Calculated properties

According to DFT-LDA, TaCo3Zn2 (space group P4/mmm, no. 123) has an electronic density of states near the Fermi level (within about 0.2 eV) of 0.589 states/eV per atom and a largest atomic spin magnetic moment of 0.001 μ_B. According to PBEsol+DMFT, VF2Cl2 (space group P2/c) has a largest paramagnetic-state d-shell local moment at long times of 1.018 μ_B and a largest instantaneous d-shell magnetic moment of 1.567 μ_B. At the rVV10 level, Te4Sb3AsCl4 (space group Cm, no. 8) shows an avg. NN distance at the Cl site (3 neighbors) of 2.962 Å. According to DFT (PBEsol), RbO3Cl (space group P2_1/m, no. 11) (at the lattice parameters of KO3Cl) has a calculated E_g of 5.4 eV. At the r2SCAN meta-GGA level, TaW2Nb (space group Pm, no. 6) (at the lattice parameters of TaW2Mo) shows an electronic density of states near the Fermi level (within about 0.2 eV) of 0.680 states/eV per atom, an average electron speed at the Fermi level of 6.017 10⁵ m/s, a Drude plasma energy ħω_p averaged over directions of 7.681 eV and a product of resistivity and electron mean free path, averaged over directions of 6.873 10⁻¹⁶ Ω m². At the HISS level, Na3TaSe3S (space group Cm) shows a volume per atom of 31 Å3/atom. According to DFT (PBEsol), Y2O2Te (space group I4/mmm, no. 139) (at a pressure of 10 GPa) (remark: doubtful) has a lattice thermal conductivity κ_L along c at 300 K of 8.377 W/(m K). At the SevenNet-0 (machine-learned potential) level, RhZnAl4 (space group I41/amd) shows a volume per atom of 18 Å3/atom. At the HSE06 hybrid DFT level, InAlB2P4 (space group Pmm2, no. 25) shows a lattice parameter a of 3.526 Å, a lattice constant b of 7.059 Å, a lattice parameter c of 5.373 Å, a density ρ of 3.568 g cm⁻³, a mean NN distance of 2.141 Å and a min. B–1NN distance of 2.047 Å. According to DFT (PBEsol), MgY2ZrN4 (space group I-42m, no. 121) has a calculated direct gap E_g,dir of 2.140 eV. According to PET-OMat-S (machine-learned potential), SrAg2Te2 (space group P-3m1, no. 164) has a volume per atom of 30 Å3/atom. At the HSE06 hybrid DFT level, Mo2GaC (space group P-6m2, no. 187) shows a calculated E_g of 0.0 eV. As measured, Mo2GaC (MAX phase, P63/mmc) has a band gap of 0 eV (a metal, no gap). According to HSE06 hybrid DFT, Mo2CSi (space group P6_3/mmc, no. 194) (at the lattice parameters of Ti2CSi) has an electronic density of states near the Fermi level (within about 0.2 eV) of 0.484 states/eV per atom. At the r²SCAN-L level, YGa3Al2 (space group P-3m1) shows a volume per atom of 18 Å3/atom. At the DFT-LDA level, GaS (space group R3m, no. 160) (ε_biax = +3% in the (0001) plane, all other strains zero) shows a calculated E_g of 0.9 eV. Experimentally, GaS (3-layer polytype, R3m) has a band gap of 2.53 eV (nanostructure, optical). According to WC, GaAl3As3Sb (space group Cm, no. 8) ((100) in-plane biaxial strain of -1%) has a total energy per atom referenced to zero strain of 2.290 meV per atom and a mean in-plane stress (negative in compression) of -1.513 GPa.